Within PBE, BaCd3Te4 in Pm-3m is found to have a volume of 33.9 Å3/atom.
Within PBEsol+D3(BJ), zinc blende SiC (-1.5% isotropic strain within the (110) plane) is found to have a volume of 9.9 Å3/atom. When unstrained SiC (F-43m) is measured, the volume is 10.35 Å³/atom (diffraction).
Within PET-OMAD-S (machine-learned potential), fcc Ir in Fm-3m, cubic is found to have a volume of 14.0 Å3/atom. As measured, it has a volume of 14.15 Å³/atom (diffraction).
Within r2SCAN, NbZr2Hf2C3N2 in Imm2, orthorhombic (-4.5% isotropic strain within the (100) plane) is found to have a volume of 11.3 Å3/atom.
Within PBE+D3(BJ), AlB5N6 in R32, rhombohedral (-2% isotropic strain within the (0001) plane) is found to have a volume of 9.2 Å3/atom.
Within rev-vdW-DF2, SnGeO2 in Pmn21, orthorhombic is found to have a volume of 18.1 Å3/atom.
Within PET-MAD-S 1.6 (machine-learned potential), GeSiO4 in C2, monoclinic is found to have a volume of 15.4 Å3/atom.
Within SevenNet-l3i5 (machine-learned potential), AlGaNP in P3m1, trigonal (+1.6% isotropic strain within the (0001) plane) is found to have a volume of 15.8 Å3/atom.